Calculated properties

According to strained cells' levels (r2SCAN, without spin-orbit coupling), CaIn2P2 [P63/mmc, no. 194] has a deformation potential constant E1 for electrons of 3.0 eV. According to r2SCAN meta-GGA, La4Ir [I41/amd] has a width of the photon-energy interval showing hyperbolic behaviour of 0.00 eV, a C* (CIE L*C*h) of 19, a L* value of 85, a CIELAB red–green component of -6, a color coordinate b* of 18 and a lowest plasma energy ħω_p over all polarisations of 2.62 eV. According to Meep, on PBEsol, In4SbS8 [Cm, no. 8] (gap: HSE06, wavelength: 193, period: 100, width: 30, height: 150) has a wire-grid polarizer extinction ratio at 193 nm of 24.5 dB and a transmission of the wire grid at 193 nm of 28 %. According to PBE0, Ba8In8O19 [Cm, no. 8] has an average volume per atom of 17.3 Å3/atom. At the r2SCAN meta-GGA level, a (11-1)-oriented surface of ordered MgGeSb0.5P1.5 [C2, no. 5] shows a surface energy σ of 0.68 J m⁻². At the rev-vdW-DF2 level, CdGa4Sb4S [R3m, no. 160] shows an average volume per atom of 28.7 Å3/atom. At the r2SCAN meta-GGA level, η-carbide-type W3Co3N shows a modulus of rigidity (G) of 123 GPa and an elastic modulus (E) of 324 GPa. According to r2SCAN meta-GGA, a (20-1)-oriented surface of Ba4LaO(BO3)3 [Cm, no. 8] has a surface energy σ of 0.50 J m⁻². According to r2SCAN meta-GGA, La2AlTe [Cmcm, no. 63] has an average volume per atom of 32.5 Å3/atom. At the r2SCAN meta-GGA level, PrMn2Si2 [I4/mmm, no. 139] shows a resistivity scaling figure of merit ρ0 × λ of 21.8 10⁻¹⁶ Ω m², a resistivity × electron MFP, best axis of 16.7 10⁻¹⁶ Ω m², a ρ × λ (worst-case axis) of 25.9 10⁻¹⁶ Ω m² and a spin polarization P of the electric current (P < 0 for minority spin) of 0.00 %. At the r2SCAN meta-GGA level, a (12-32)-oriented surface of Hf3MoZn2 [P-3m1, no. 164] shows a work function φ of 3.73 eV. According to r2SCAN meta-GGA, a (110)-oriented surface of ordered Cu3Ta0.5Nb0.5S4 [P-4m2, no. 115] (remark: may be polar) has a surface energy σ of 0.67 J m⁻². According to r2SCAN meta-GGA, Rb2VF4 [I4/mmm, no. 139] has an average volume per atom of 17.1 Å3/atom. According to r2SCAN meta-GGA, a (110)-oriented surface of Ir (iridium) has a surface energy σ of 3.10 J m⁻². According to Boltzmann equation in the hybrid HSE06, Cu3MgFe2O8 [C2/m, no. 12] (temperature: 300) has a mean ratio of phonon linewidth to phonon frequency at 300 K from the Boltzmann equation with HSE06 force constants of 0.88 % and a coherence fraction κC/κL at 300 K (HSE06, BTE) of 1.47 %. According to r2SCAN+rVV10, the (10-17) surface of TlBiSe2 [R-3m] has a surface energy σ of 0.39 J m⁻². At the r2SCAN meta-GGA level, HoGaO3 [Pnma] shows a κL along the highest-κ direction at 300 K (r2SCAN, BTE) of 7.22 W m-1 K-1. Experiment gives LaScO3 (Pnma) a static permittivity of 30 (298 K). According to HSE06 hybrid DFT, orthorhombic perovskite lanthanum scandate has a low-frequency dielectric constant of 28.3. Experimentally, CuTaO3 (R-3c) has a band gap of 2.23 eV (powder, diffuse reflectance). According to DD-r2SCANH with spin-orbit coupling, CuTaO3 [C2/m, no. 12] has a computed band gap of 3.38 eV. According to r2SCAN+rVV10, a (010)-oriented surface of CuSn2As3 [Cc, no. 9] has a work function φ of 4.71 eV. According to Boltzmann equation in PET-MAD, on a structure that the potential relaxed and DFT didn't, CaTiTeO6 [P312, no. 149] (temperature: 300) has a κC/(κP + κC) at 300 K (phonon BTE, ML potential) of 2.78 %, a MLIP-BTE ratio of four-phonon to total scattering for heat-conducting modes at T = 300 K of 4.4 %, a phonon mean free path at 50% cumulative lattice thermal conductivity at 300 K (BTE, machine-learning potential) of 34.4 nm, a κ_lat (a axis, 300 K, MLIP-BTE) of 9.33 W m-1 K-1, a phononic thermal conductivity κph parallel to the crystallographic b axis at 300 K from the BTE with a machine learning potential (MLP) of 9.33 W m-1 K-1 and a lattice thermal conductivity along the c axis at 300 K (BTE, MLIP) of 4.91 W m-1 K-1. According to r2SCAN meta-GGA, Ti6CrCo5 [Cmmm] has a modulus of rigidity (G) of 86 GPa and an elastic modulus (E) of 219 GPa. According to the Boltzmann equation for a metal (on r2SCAN's electron-phonon coupling, with PBEsol's spin-orbit correction), KAgSn3 [I4mm, no. 107] has a r2SCAN electron mean free path at 300 K, including any spin-orbit correction of 6.2 nm, a r2SCAN electron-phonon resistivity at 300 K, SOC-corrected where applicable of 34.75 uOhm cm, a line resistivity at 8 nm linewidth and 300 K (square cross-section, r2SCAN with any spin-orbit coupling correction) of 38.5 uOhm cm, a Drude relaxation time at 300 K (r2SCAN, with any spin-orbit correction) of 6.7 fs, a resistivity anisotropy ρ_max/ρ_min of 7.77 and a phonon contribution to the resistivity at T = 300 K along the best-conducting axis of 24.66 uOhm cm. At the r2SCAN meta-GGA level, Nb3Mo [Fm-3m, no. 225] shows an E_form of -0.05 eV atom⁻¹.